First-principles data

According to r2SCAN+U, Ag3MnBr2F6 (space group C2/m) has a volume of 16.7 Å³/atom.
At the DFT-r2SCAN level, Sc₄IrPt₂Zn (space group R3̄m) shows a volume of 17.6 Å³/atom.
According to DFT-r2SCAN, Rb₂PbPdF₆ (space group Fm3̄m) has a volume of 18.8 Å³/atom.
According to DFT-r2SCAN, Sc2Pt4GaSi (space group Amm2) has a volume of 16.2 Å³/atom.
According to DFT-r2SCAN, CaYAuZn (space group P4mm) has a volume of 23.4 Å³/atom.
At the DFT-r2SCAN level, La2PdSn3 (space group Cm) shows a volume of 26.8 Å³/atom.
According to DFT-r2SCAN, Li₅PaS₅ (space group C2/m) has a volume of 20.4 Å³/atom.
According to DFT-r2SCAN, Pd3Pt5 (space group R-3m) has a volume of 15.1 Å³/atom.
According to r2SCAN+U, Mn₄Nb₂O₉ (space group Cc) has a volume of 11.7 Å³/atom. Experimentally, Mn4Nb2O9 (P-3c1) has a volume of 10.96 Å³/atom (diffraction).
According to r2SCAN+U+rVV10, Rb₂WI₆ (space group I4/m) has a volume of 40.2 Å³/atom.
According to DFT-r2SCAN, Mg₅AgIn₈ (space group I4̄) has a volume of 23.9 Å³/atom.
According to DFT-r2SCAN, Ti₄RhC₂Se (space group P6̄m2) has a volume of 13.0 Å³/atom.
According to DFT-r2SCAN, CeZr₂N₄ (space group R3̄m) has a volume of 13.2 Å³/atom.
According to DFT-r2SCAN, CaBiIrO₆ (space group P3̄1c) has a volume of 13.3 Å³/atom.
At the r2SCAN+rVV10 level, Y₄BiSb₂As (space group P2/m) shows a volume of 28.6 Å³/atom.
At the DFT-r2SCAN level, Ba₅Pd₃ (space group C2/m) shows a volume of 36.8 Å³/atom.
At the DFT-r2SCAN level, Hf₂Ni₃Pt₃ (space group Pmmm) shows a volume of 14.5 Å³/atom.
According to DFT-r2SCAN, margarite-2M1 (CaAl₄Si₂O₁₀(OH)₂) has a volume of 10.2 Å³/atom.
At the DFT-r2SCAN level, BaSO3 (space group Pm) shows a volume of 16.7 Å³/atom.
According to DFT-r2SCAN, Y₅Mg₄Ag (space group P4/mmm) has a volume of 26.9 Å³/atom.
At the DFT-r2SCAN level, CaLaPt₄In₂ (space group P6̄m2) shows a volume of 21.2 Å³/atom.
According to DFT-r2SCAN, Sc3Co2Si7 (space group Cmmm) has a volume of 14.8 Å³/atom.
At the DFT-r2SCAN level, CaNb(PO₄)₂ (space group C2/m) shows a volume of 12.9 Å³/atom.
According to DFT-r2SCAN, Sc4MgC2S (space group P-6m2) has a volume of 17.6 Å³/atom.